In6TeO12 [R-3] by DFT (r2SCAN) → volume 12 Å³/atom
monoclinic Mg(OH)2 [Cm] by vdW-DF-cx → volume 8 Å³/atom; vs lab value: Mg(OH)2 (P-3m1): volume = 8.20 Å³/atom (diffraction)
tetragonal LiLuF4 [I4_1/a] by r2SCAN+U → volume 11 Å³/atom
trigonal Li6YBi3 [P-3m1] by DFT (r2SCAN) → volume 22 Å³/atom
NiMnI2 [R3m] by DFT (r2SCAN) → volume 29 Å³/atom
monoclinic Y4B3C13 [Pm] by DFT (PBE) → volume 10 Å³/atom
rhombohedral Ho5O5Br3Cl2 [R-3m] by r2SCAN+rVV10 → volume 20 Å³/atom
hexagonal La3CrAs5 [P6_3/mcm] by r2SCAN+rVV10 → volume 23 Å³/atom
LaGdN2 [R-3m] by DFT (r2SCAN) → volume 17 Å³/atom
tetragonal BaPd2Sb2 [I4/mmm] by DFT (r2SCAN) → volume 25 Å³/atom
orthorhombic Mn4FeCo7Si4 [Pmm2] by DFT (r2SCAN) → volume 11 Å³/atom
tetragonal MnFeAs by DFT (r2SCAN) → volume 15 Å³/atom; vs lab value: volume = 14.00 Å³/atom (diffraction)
monoclinic SbB3O6 [C2] by DFT (PBE) → volume 12 Å³/atom
rock-salt NaBr [Fm-3m] by DFT (r2SCAN) → volume 26 Å³/atom; vs lab value: volume = 26.64 Å³/atom (diffraction)
Cs2NbF6 [C2/m] by DFT (PBE) → volume 21 Å³/atom; vs lab value: Cs2NbF6 (P-3m1): volume = 19.50 Å³/atom (293 K, diffraction)
U2Ti [P6/mmm] by DFT (r2SCAN) → volume 18 Å³/atom
KLiZnCl4 [I222] by r2SCANh → volume 26 Å³/atom
orthorhombic K3AlP2 [Ibam] by DFT (r2SCAN) → volume 29 Å³/atom; vs lab value: K3AlP2 (P-1): volume = 29.67 Å³/atom (diffraction)
Ni2(AsO4)F [I41/amd] by r2SCAN+U → volume 12 Å³/atom
tetragonal SrTi2Ge2 [I4/mmm] by DFT (r2SCAN) → volume 22 Å³/atom
Na2CdSe2 [P3m1] by r2SCAN+rVV10 → volume 25 Å³/atom
trigonal Lu2Be3Si3C6 [P31m] by DFT (r2SCAN) → volume 11 Å³/atom
CsWF7 [R3m] by DFT (PBE) → volume 28 Å³/atom
orthorhombic LuTl2 [Cmmm] by DFT (r2SCAN) → volume 26 Å³/atom
triclinic BaCdAu2(CN)6 [P1] by DFT (PBEsol) → volume 20 Å³/atom
tetragonal Ba3Cd2O4Br2 [I4/mmm] by hybrid DFT (HSE06) → volume 22 Å³/atom
monoclinic Sr2GaTaO6 [C2/m] by r2SCAN+rVV10 → volume 12 Å³/atom; vs lab value: Sr2GaTaO6 (I4/m): volume = 12.27 Å³/atom (298 K, diffraction)
HgPd2Se3 [P-3m1] by DFT (r2SCAN) → volume 21 Å³/atom
CuCr2O4(SO4)2 [P21/c] by DFT (r2SCAN) → volume 12 Å³/atom
orthorhombic YIrSn [Pnma] by DFT (r2SCAN) → volume 21 Å³/atom
monoclinic CoAlSb2Se6 [P2_1/m] by r2SCAN+rVV10 → volume 23 Å³/atom
rhombohedral Ac2NiMnO6 [R-3] by B3LYP → volume 12 Å³/atom